DFT results

O6TeW [P4mm] | revTPSS | CBM effective mass: 0.32 mₑ
Na2NbO6Ta [R-3] | DFT (LDA) | computed band gap: 2.41 eV
In2Ga3P5 [R3m], -0.75% biaxial strain in the (0001) plane | GFN1-xTB (tight binding) | total energy per atom referenced to zero strain: 1.182 meV/atom | average in-plane stress (tensile positive): -1.069 GPa
Ga2NP [P-4m2], P-4m2 ordering | DFT (PBEsol) | unit-cell parameter a: 3.522 angstrom | lattice parameter c: 4.953 angstrom | crystal density: 4.983 g/cm3 | average nearest-neighbor distance: 2.099 angstrom
Al2SeS, sheet, -1.5% biaxial strain in its plane | DFT (PBEsol) | computed band gap: 1.93 eV
Ta5TiC6 [Pmmm] | r2SCAN+rVV10 | N(E) within ~0.4 eV of E_F: 0.296 states/eV per atom
MgN2Sn [R3m] | DFT (r2SCAN) | mean atomic volume: 14.1 Å³ per atom
orthorhombic GeN2Zn | DFT (PBE) | mean atomic volume: 11.8 Å³ per atom; vs measured: volume 11.40 Å³/atom (diffraction)
O3SnTi [Pm-3m], at the lattice parameters of SnZrO3 | PBE+U | G_VRH: 51.35 GPa | Young's modulus (Voigt–Reuss–Hill average): 127.3 GPa | C11: 125.4 GPa | C12: 59.69 GPa | C44: 69.29 GPa
AlAs2Ga5P4 [Cm] | GFN1-xTB (tight binding) | mean atomic volume: 22.6 Å³ per atom
Heusler Co2FeIn [Fm-3m] | PET-OMat-S (machine-learned potential) (remark: without LO-TO splitting) | ω_max(Γ): 231 cm⁻¹
GeSc2SeTe3 [R3m] | optB88-vdW (remark: doubtful: it includes the strain energy of another functional's geometry) | E_f: -1.04 eV per atom
HgMgTe3Zn [Imm2], uniaxial strain ε = -1% along [010] | DFT (PBEsol) | computed band gap: 0.70 eV
Hf2O8TiZr [P-42m], +1.5% (001) biaxial strain | DFT (PBEsol) (remark: without LO-TO splitting) | ω_max(Γ): 719 cm⁻¹
AlLiS2 [P3m1] | DFT (PBEsol) | G_VRH: 17.82 GPa | Young's modulus (Voigt–Reuss–Hill average): 47.01 GPa | C11: 86.22 GPa | C12: 40.75 GPa | C13: 22.98 GPa
Br2ClCs3 [P-6m2] | DFT (PBE) | C33: 22.90 GPa | C44: 5.91 GPa | isotropic Poisson ratio (VRH): 0.301 | longitudinal sound velocity v_l (polycrystalline): 2.250 km s⁻¹ | shear sound speed (polycrystalline): 1.201 km s⁻¹ | Θ_D (elastic): 109.7 K
AlAs2Ga2Sb [Cm] | PET-OMat-S (machine-learned potential) | wavenumber of the lowest-lying optical phonon at the Brillouin zone centre (negative if imaginary): 64.16 cm⁻¹
Sr2ZrTiO6 [Amm2], started as Amm2 | DFT (LDA) (remark: doubtful) | hole effective mass (harmonic mean over directions): 1.394 mₑ
Fe3Pd [R-3m], at the lattice parameters of Fe3Co | WC | N(E) within ~0.2 eV of E_F: 1.217 states/eV per atom | average Fermi velocity: 3.301 10⁵ m/s | spin polarization around the Fermi energy: -11.38 % | maximum spin magnetic moment on a single atom: 2.242 μB
orthorhombic F2Pb, +2.4% (001) biaxial strain | vdW-DF-cx | CBM effective mass: 0.87 mₑ
rock-salt HfC [Fm-3m] | rVV10 | bulk modulus B_0: 234 GPa; vs measured: bulk modulus 242 GPa (B1 NaCl, 298 K)
GeHf4O16Si2Ti [P-4m2] | PET-OMat-S (machine-learned potential) | wavenumber of the lowest-lying optical phonon at the Brillouin zone centre (negative if imaginary): 74.71 cm⁻¹
C5MoZr4 [R-3m], uniaxial strain ε = +2.4% along [0001] | PET-OMAD-S (machine-learned potential) | mean atomic volume: 12.2 Å³ per atom
hexagonal Gd2O3 | WC | maximum spin magnetic moment on a single atom: 7.003 μB